Calculated properties

* orthorhombic SiS₂: GW (G0W0@LDA) computed lowest direct band-gap energy E_dir 4.683 eV
* In₃GaP₄ (P4̄m2, tetragonal): HSEsol computed lowest direct band-gap energy E_dir 1.540 eV; vs experimental value: In0.75Ga0.25P (P63mc): band gap = 1.6 eV (nanostructure, 10 K, photoluminescence assigned to band-to-band emission)
* GeSi3 (Fmm2), +2% uniaxial strain along [100], other dimensions held: HSE06 (remark: doubtful: the step to a band edge, which was taken from another method's bands, may not hold here) computed lowest direct band-gap energy E_dir 0.643 eV
* GaBAs₂ (P4̄m2, tetragonal), ε_biax = -1.2% in the (001) plane: LDA (VWN) computed lowest direct band-gap energy E_dir 0.626 eV
* B₃As₂Sb (P3m1, trigonal): PBEsol computed lowest direct band-gap energy E_dir 1.544 eV
* cubic diamond (C), ε_[001] = +0.8%, uniaxial: GW (G0W0@PBE) computed lowest direct band-gap energy E_dir 7.278 eV; vs experimental value: unstrained C (diamond, Fd-3m): smallest direct gap = 7.02 eV (single crystal, 295 K, reflectance)
* alpha-GeTe (R3m), at 0.5 GPa: HSE06@PBE computed lowest direct band-gap energy E_dir 0.994 eV
* InGaN₂ (P4̄m2, tetragonal), ε_[001] = +2.4%, uniaxial: PW91 (remark: doubtful: the gap is so narrow that the bands may be crossed or inverted) computed lowest direct band-gap energy E_dir 0.119 eV; vs experimental value: In0.5Ga0.5N (alloy, wurtzite, P63mc): band gap = 1.75 eV (film, 295 K, optical absorption)
* antifluorite Rb₂S, ε_[001] = +1.5%, uniaxial: HSE06@PBE computed lowest direct band-gap energy E_dir 3.257 eV
* BeSO4 (I-4), -2% biaxial strain in the (001) plane: HSE06@PBE computed lowest direct band-gap energy E_dir 9.345 eV
* rocksalt TlBr (Fm3̄m, cubic): GW (G0W0@PBE) computed lowest direct band-gap energy E_dir 3.087 eV; vs experimental value: TlBr (CsCl structure, Pm-3m): smallest direct gap = 3.02 eV (4.2 K, X6+ to X6-)
* 2H-SnS₂: r2SCAN+D3(BJ) computed lowest direct band-gap energy E_dir 2.251 eV; vs experimental value: smallest direct gap = 2.88 eV (CdI2 type (C6), direct transition, optical absorption)
* zinc-blende TiC (F-43m): HSEsol computed lowest direct band-gap energy E_dir 1.061 eV
* zincblende CdS (F4̄3m, cubic), at a pressure of 4 GPa: HSE06 computed lowest direct band-gap energy E_dir 2.012 eV; vs experimental value: CdS (sphalerite, F-43m) at ambient pressure: band gap = 2.42 eV (298 K)
* trigonal Mg₃Sb₂, at a pressure of 1 GPa: PBE0@PBE computed lowest direct band-gap energy E_dir 2.394 eV
* β-CsCl: GW (G0W0@PBE) computed lowest direct band-gap energy E_dir 7.638 eV; vs experimental value: CsCl (Pm-3m): band gap = 8.3 eV
* ZnO (F4̄3m, cubic), ε_[111] = -4.5%, uniaxial: GW (G0W0@PBE) computed lowest direct band-gap energy E_dir 1.762 eV; vs experimental value: unstrained ZnO (zinc blende, F-43m): band gap = 3.27 eV
* zincblende InP (F4̄3m, cubic), +3% strain along the [001] axis, no transverse cell relaxation: HSE06 computed lowest direct band-gap energy E_dir 1.252 eV; vs experimental value: unstrained InP (zinc blende, F-43m): band gap = 1.34 eV (300 K)
* antifluorite Li₂Se, ε_[001] = -0.8%, uniaxial: GW (G0W0@PBE) computed lowest direct band-gap energy E_dir 5.103 eV
* scheelite-type NaReO₄: PBEsol computed lowest direct band-gap energy E_dir 3.499 eV
* SnSi₃ (P4̄m2, tetragonal): PBE computed lowest direct band-gap energy E_dir 0.505 eV
* β-SiC, ε_biax = +0.5% in the (001) plane: PBEsol computed lowest direct band-gap energy E_dir 4.426 eV; vs experimental value: unstrained SiC (3C, F-43m): smallest direct gap = 6.0 eV (298 K)
* zincblende ZnSe: HSE06 computed lowest direct band-gap energy E_dir 2.430 eV; vs experimental value: band gap = 2.67 eV (cubic, 300 K)
* Li₂ZrN₂ (P3̄m1, trigonal): HSE06@PBE computed lowest direct band-gap energy E_dir 3.664 eV
* cubic Li₂S, ε_[111] = -2%, uniaxial: PBEsol computed lowest direct band-gap energy E_dir 4.207 eV
* hexagonal La₂O₂S (P3̄m1, trigonal): LDA (VWN) computed lowest direct band-gap energy E_dir 3.057 eV
* cubic BAs (F4̄3m, cubic), ε_[001] = +2.4%, uniaxial: LDA computed lowest direct band-gap energy E_dir 3.105 eV; vs experimental value: unstrained BAs (zinc blende, F-43m): smallest direct gap = 4.12 eV (300 K, spectroscopic ellipsometry)
* cristobalite-type BPO₄ (I4̄, tetragonal), at a pressure of 8 GPa: HSE06@PBE computed lowest direct band-gap energy E_dir 10.51 eV
* villiaumite (NaF), at a pressure of 3 GPa: LDA computed lowest direct band-gap energy E_dir 6.276 eV; vs experimental value: NaF (Fm-3m) at ambient pressure: band gap = 11.5 eV (approximate)
* NaNCO (R3m, rhombohedral): LAK computed lowest direct band-gap energy E_dir 4.878 eV
* rocksalt CaSe, ε_[001] = +2.25%, uniaxial: optB88-vdW computed lowest direct band-gap energy E_dir 2.945 eV; vs experimental value: unstrained CaSe (Fm-3m): smallest direct gap = 4.9 eV (at an unstated temperature)
* ZrPdSi (F4̄3m, cubic): GW (G0W0@PBEsol) computed lowest direct band-gap energy E_dir 1.752 eV